Pb₂Fe₂OS₂F₂ in I4/mmm, #139 by PET-OMat-S (machine-learned potential) -> elastic constant C44 21.05 GPa, VRH Poisson's ratio 0.318, polycrystalline longitudinal sound velocity 4.031 km/s, polycrystalline transverse sound velocity 2.081 km/s, Debye temperature (elastic) 268.3 K
InGa₂Zn in Pmmm, #47 by GGA-PBEsol -> theoretical band gap 0.00 eV
Rb₂MgCdAs₂ in P4̄m2, #115 by PBEsol+D3(BJ) -> orientationally averaged effective hole mass (harmonic average) 0.442 m0
TaCo in Cmcm, #63 by GGA-PBEsol -> formation energy -0.26 eV atom⁻¹
Mg2PH in R-3m by HSE06 -> density of states N(E) averaged over approximately E_F ± 0.2 eV 0.017 states/eV per atom, elastic constant C11 105.8 GPa, elastic constant C12 62.04 GPa, elastic constant C13 61.88 GPa, elastic constant C33 61.70 GPa, elastic constant C44 80.92 GPa
Cu₂HgSiSe₄ in I4̄2m, #121 by HSE06 (remark: without LO-TO splitting) -> highest optical phonon frequency at Γ 422 cm^-1
MoTe₂ (molybdenum ditelluride) in P6̄m2, #187 by LDA (remark: doubtful: it includes the strain energy of another functional's geometry) -> formation energy -0.25 eV atom⁻¹; vs measured: MoTe2 (P21/m): formation enthalpy = -84 kJ/mol (powder, 298.15 K, quoted from O'Hare and Hope)
ZrTa₃Al₂C₂ in P3m1, #156 by GGA-PBEsol -> formation energy -0.62 eV atom⁻¹